DFT results

Crystal  Space group  Case  measured  Method  Remark  Result
Cd3Mg2O8Sn3  #5  -  -  SevenNet-0+D3(BJ) (machine-learned potential)  doubtful: it relaxed to a cell whose proportions differ from the given one's by over 8%  lowest optical phonon at the zone centre (negative if imaginary) -56.56 cm⁻¹
Al4PAs3  Amm2  -  -  DFT (PBEsol)  -  bulk modulus 76 GPa
AsGaLuP  #25  -  -  hybrid DFT (HSE06)  -  theoretical smallest direct gap 1.545 eV
3C-silicon carbide  #216  -  -  SevenNet-0 (machine-learned potential)  -  energy relative to the P63mc structure -3.00 meV/atom
Br3Cl3Cs2Sn2  #99  -  -  DFT (PBEsol)  -  formation energy -1.40 eV per atom
ClNa2O8P  #143  +1.5% [0001] uniaxial strain  -  MACE-MPA-0 (machine-learned potential)  -  energy relative to the unstrained cell 0.467 meV/atom; uniaxial stress, positive in tension 0.408 GPa
O4TiV  #65  -  -  DFT (PBE)  -  density of states within about 0.2 eV of the Fermi level 0.483 states/eV per atom; largest spin moment on one atom 0.765 μB; energy relative to the C2/c structure 11.27 meV/atom
InN2Tl  #156  +1% isotropic strain within the (10-10) plane  -  PBE0  -  theoretical band gap 0.84 eV
Nb2MoRu3Si3  Amm2  -  -  r²SCAN+rVV10  doubtful: it includes the strain energy of another functional's geometry  formation energy -0.59 eV per atom
L10 GaTi  -  +2.4% [001] uniaxial strain, lateral dimensions fixed  -  DFT (PBE)  -  lowest optical phonon at the zone centre (negative if imaginary) 178.0 cm⁻¹
AlInO3  #161  +1% [1-100] uniaxial strain  -  SevenNet-0 (machine-learned potential)  -  energy relative to the unstrained cell 0.784 meV/atom; uniaxial stress, positive in tension 2.364 GPa
silver plumbite  #15  -2% [100] uniaxial strain  -  HSE06@PBE  -  theoretical smallest direct gap 2.773 eV
TiMo2ReS8  Imm2  -  -  GFN1-xTB (tight binding)  doubtful: it relaxed to a cell whose proportions differ from the given one's by over 8%  density of states within about 0.4 eV of the Fermi level 0.278 states/eV per atom
CSiTaZr  #160  -  -  PET-OMat-S (machine-learned potential)  -  bulk modulus 166 GPa
CdTe2Zn  #160  [1-100], [11-20] shear strain component = +2.25%  -  revPBE+D3(BJ)  -  theoretical band gap 0.78 eV
BeCdSeTe  #25  -  -  DFT-LDA  -  volume 24.1 Å³ per atom
Mg4N4V  #215  -  -  DFT (PBEsol)  -  magnetic moment 0.11 μB per atom
AlCoNi  #107  +1.5% [110] uniaxial strain  -  DFT (PBE)  -  lattice constant a 2.869 Å; lattice constant c 8.519 Å; density 6.850 g/cm³; mean distance to the nearest neighbour 2.461 Å; shortest distance from Al to its first shell of neighbours 2.459 Å; longest distance from Al to its first shell of neighbours 2.480 Å
corundum-type gallium(III) oxide  -  -  Ga2O3 (alpha (corundum, rhombohedral), R-3c): electron mass 0.316 m_e (film, along c, infrared ellipsometry)  DFT-LDA  -  electron effective mass 0.24 electron masses
ZrSiGe2  Pmm2  -  -  MACE-MPA-0 (machine-learned potential)  without LO-TO splitting  highest zone-center phonon 304 cm⁻¹
MoNbS4  -  2D sheet, under an in-plane biaxial strain of +1%  -  DFT-LDA  -  density of states within about 0.2 eV of the Fermi level 0.462 states/eV per atom; energy relative to the unstrained cell 2.313 meV/atom; mean in-plane stress, positive in tension 1.531 N/m
InGa3Te2Se2  P3m1  +1% biaxial strain in the (0001) plane  -  PBE+D3(BJ)  -  strain normal to the (0001) plane -0.779 %
η-AuSn4  #68  +1.6% isotropic strain within the (010) plane  unstrained AuSn4 (Aea2): volume 24.84 Å³/atom (diffraction)  DFT (PBE)  -  volume 26.5 Å³ per atom
Au4ScY3  #229  -  -  PET-OMat-S (machine-learned potential)  -  bulk modulus 86 GPa